Task: estimate the r²SCAN result for monoclinic K5H3F2 (C2/m, no. 12) (remark: doubtful).
Answer: mh* (harmonic average over directions) 1.964 m₀

Q: What does CHGNet 0.3.0 (machine-learned potential) give for D022 TaPd3 (I4/mmm, no. 139)?
A: The atomic volume is 16 Å^3/atom.
When it is measured, the volume is 15.01 Å³/atom (diffraction).

Q: What does r2SCAN+D3(BJ) give for triclinic In3GaBi4S4 (P1, no. 1)?
A: The mh* (harmonic average over directions) is 0.234 m₀, the highest zone-center phonon frequency of the computed cell is 291.0 cm-1 and the ΔE_mix vs. C2/m InBiS and C2/m GaBiS is 0.601 meV/atom.

Q: What does GGA-PBEsol give for hexagonal LaIrNi (P-6m2, no. 187) (remark: doubtful: the average over energy may be far from the value at the Fermi level itself, and can even change the other way)?
A: The density of states N(E) averaged over approximately EF ± 0.2 eV is 0.517 states/eV per atom.

Task: estimate the HSE result for rhombohedral Pb6CdSTe6 (R3m, no. 160).
Answer: calculated minimum direct band gap 1.034 eV

Task: estimate the rVV10 result for tetragonal SnGeO2 (P4mm, no. 99) (-4.5% biaxial strain parallel to (001)).
Answer: atomic volume 16 Å^3/atom

Task: estimate the r²SCAN result for tetragonal Hf4SbAs3Bi4 (I4mm, no. 107).
Answer: theoretical density 10.70 g/cm3, avg. NN distance rNN 2.802 Å, length of lattice vector a 5.851 Å, unit-cell parameter c 17.20 Å, avg. distance from As to its 5 NNs 2.941 Å and avg. distance from Sb to its 5 NNs 2.975 Å

Task: estimate the HSE result for rhombohedral BaMgPd2 (R-3m, no. 166).
Answer: bulk modulus K 41 GPa

Task: estimate the rVV10 result for TaSnS2Se2 (C2/m).
Answer: atomic volume 23 Å^3/atom

Q: What does HSE give for hexagonal CaYB4 (P6/mmm, no. 191)?
A: The bulk modulus K is 145 GPa.

Q: What does AM05 give for monoclinic BeCd4Se2Te3 (Cm, no. 8)?
A: The calculated bandgap is 0.6 eV.

Q: What does r²SCAN give for monoclinic In3GaAlP5 (Cm, no. 8) (under 4 GPa pressure)?
A: The maximum distance from P to its first-shell neighbors is 2.526 Å and the relative change in volume ΔV/V0 is -4.653 %.